Computed values

crystal & symmetry & case & functional & remark & result & experimental value \\
\hline
rubidium hexachloroplumbate(IV) & Fm$\bar{3}$m, no. 225 & - & r2SCAN & - & enthalpy of formation -1.55 eV atom⁻¹ & formation enthalpy = -1293 kJ/mol (single crystal, 298 K) \\
hexagonal cadmium(II) telluride & - & - & LDA & - & elastic stiffness constant C$_{33}$ 78.79 GPa; elastic stiffness constant C$_{44}$ 12.20 GPa; Poisson's ratio from the Hill-averaged bulk and shear moduli 0.355; polycrystalline longitudinal elastic wave velocity v$_l$ 3.306 km s⁻¹; isotropic aggregate V$_S$ 1.566 km s⁻¹; θ$_D$ from elastic constants 163.3 K & CdTe (F-43m): Poisson's ratio = 0.4, Debye temperature = 162.7 K (single crystal, from elastic constants); CdTe (zincblende, F-43m): longitudinal speed of sound = 3.35 km/s, transverse speed of sound = 1.7 km/s (300 K) \\
Ti$_7$NiSi$_8$ & Cm, no. 8 & - & MACE-MPA-0 (machine-learned potential) & - & compression modulus 139 GPa & - \\
aluminium antimonide & - & - & RPBE & - & harmonic mean of the directional hole effective masses 0.186 m_0 & hole mass = 0.4 m_e (zincblende, 300 K) \\
TaAlB$_4$ & Pmmm, no. 47 & - & PBE & - & volume 8.9 Å^3/atom & - \\
PbZnS2 & R-3m & -3% biaxial strain in the (0001) plane & AM05 & - & calculated lowest direct bandgap 0.764 eV & - \\
CoNiCu & C2, no. 5 & - & r2SCAN+rVV10 & doubtful: it includes the strain energy of another functional's geometry & enthalpy of formation 0.10 eV atom⁻¹ & - \\
magnesium sulphide & P6$_3$mc, no. 186 & under biaxial strain of +1% in the (0001) plane & LDA & - & volume 22.6 Å^3/atom & unstrained MgS (Fm-3m): volume = 17.61 Å³/atom (diffraction) \\
CdZnTe$_2$ & R3m, no. 160 & under biaxial strain of -1.5% in the (0001) plane & PBEsol & - & volume 30.2 Å^3/atom & - \\
In$_2$SeS & - & 2D form, under an in-plane biaxial strain of -1.2% & HSE06@PBE & doubtful & VBM depth below vacuum 6.83 eV & - \\
Mo$_4$Se$_3$Te$_5$ & Pm, no. 6 & under biaxial strain of -1% in the (001) plane & GLLB-SC & doubtful & harmonic mean of the directional hole effective masses 1.596 m_0 & - \\
rock-salt yttrium mononitride & Fm$\bar{3}$m, no. 225 & - & PBEsol & doubtful: the gap is so narrow that the bands may be crossed or inverted & calculated lowest direct bandgap 0.455 eV & smallest direct gap = 1.45 eV (powder, optical absorption edge) \\
Ta$_2$Al$_3$C$_4$ & P6$_3$/mmc, no. 194 & - & SevenNet-l3i5 (machine-learned potential) & - & enthalpy of formation -0.31 eV atom⁻¹ & - \\
Ba$_3$HfZr$_2$O$_9$ & Cmmm, no. 65 & - & LDA & doubtful: it includes the strain energy of another functional's geometry & enthalpy of formation -3.73 eV atom⁻¹ & - \\
Cd$_5$Be$_3$Te$_8$ & Cm, no. 8 & - & PBE & - & calculated lowest direct bandgap 1.106 eV & - \\
hafnium zirconate & I4$_1$/a, no. 88 & uniaxial [001] strain of +1.5%, laterally clamped & PBE & - & strain energy 1.812 meV per atom; axial stress under uniaxial loading (tensile positive) 3.627 GPa & - \\
Ti$_3$VO$_8$ & Cm, no. 8 & - & MACE-MPA-0+D3(BJ) (machine-learned potential) & - & compression modulus 163 GPa & - \\
MnZn & Pm-3m & on the lattice of AgZn & PBEsol & - & near-Fermi-level density of states (DOS, window half-width ≈ 0.2 eV) 0.816 states/eV per atom; mean magnitude of the group velocity on the Fermi surface 3.614 10⁵ m/s; spin polarization P close to the Fermi level -49.33 %; highest spin magnetic moment among all atomic sites 3.488 μB & unstrained Mn0.50Zn0.50 (alloy, β1, CsCl type, Pm-3m): ordered moment = 3.4 μB (for Mn, canted, total Mn moment, neutron diffraction) \\
CoCu & C2/m & - & PBE & - & ⟨d$_{NN}$⟩ (Cu site, 8-fold coordination) 2.535 Å & - \\
InTe & P63/mmc & +1.6% uniaxial strain along [11-20], other dimensions held & PBE+D3(BJ) & - & average nearest-neighbor distance 2.830 Å; minimum distance from Te to its nearest neighbors 2.864 Å; maximum first-shell bond length around tellurium 2.870 Å & - \\
La$_2$C$_2$IBr & - & 2D form & PBE & - & near-Fermi-level density of states (DOS, window half-width ≈ 0.2 eV) 0.343 states/eV per atom & - \\
MoNbO$_4$ & Cmmm, no. 65 & under an applied pressure of 4 GPa & PBE & - & near-Fermi-level density of states (DOS, window half-width ≈ 0.2 eV) 0.605 states/eV per atom & - \\
W3FeCo2C & Fd-3m & - & PBE & - & net magnetic moment μ 0.55 Bohr magnetons per atom & - \\
rock-salt lanthanum mononitride & - & - & PBE & - & polycrystalline longitudinal elastic wave velocity v$_l$ 5.574 km s⁻¹; isotropic aggregate V$_S$ 3.137 km s⁻¹; θ$_D$ from elastic constants 391.6 K & Debye temperature = 300 K (B1, calorimetric, computed per mole of metal atoms, not per mole of all atoms, low-temperature specific heat) \\
Co$_5$Ni & P2/m, no. 10 & - & r2SCAN+rVV10 & - & near-Fermi-level density of states (DOS, window half-width ≈ 0.2 eV) 0.886 states/eV per atom; spin polarization P close to the Fermi level -70.41 %; highest spin magnetic moment among all atomic sites 1.911 μB & - \\
MoSTe & R3m & +2.4% biaxial strain in the (0001) plane & SevenNet-0+D3(BJ) (machine-learned potential) & - & volume 21.2 Å^3/atom & - \\
SrTiO3 & P63/mmc & - & PBEsol & - & calculated lowest direct bandgap 1.781 eV & SrTiO3 (Pm-3m): smallest direct gap = 3.85 eV (spectroscopic ellipsometry at room temperature) \\
WMoS2Se2 & Pm & - & r2SCAN & - & harmonic mean of the directional hole effective masses 0.774 m_0 & - \\
InYB$_2$N$_4$ & Pmm2, no. 25 & - & PBE & - & density ρ 5.121 g/cm3; average nearest-neighbor distance 1.660 Å; cell parameter a 2.881 Å; lattice parameter b 5.413 Å; length of lattice vector c 5.850 Å; ⟨d$_{NN}$⟩ (B site, 3-fold coordination) 1.541 Å & - \\
K$_2$HgO$_2$ & I4/mmm, no. 139 & under biaxial strain of -2% in the (110) plane & CHGNet 0.3.0 (machine-learned potential) & - & volume 22.3 Å^3/atom & unstrained K2HgO2 (I4/mmm): volume = 21.47 Å³/atom (diffraction) \\
TiTaRuAl & P4mm, no. 99 & fixed TiTaRuCo cell & PBE & - & near-Fermi-level density of states (DOS, window half-width ≈ 0.2 eV) 1.067 states/eV per atom; mean magnitude of the group velocity on the Fermi surface 1.873 10⁵ m/s; polarization-averaged intraband plasma energy 2.710 eV; intraband plasma energy for polarisation parallel to the basal plane 2.962 eV; intraband plasma energy for polarisation parallel to the c axis 2.119 eV; mean ρ$_0$ × λ over crystal directions 16.39 10⁻¹⁶ Ω m² & - \\
H$_2$MnFeO$_4$ & Pmc2$_1$, no. 26 & - & WC & - & net magnetic moment μ 0.12 Bohr magnetons per atom & - \\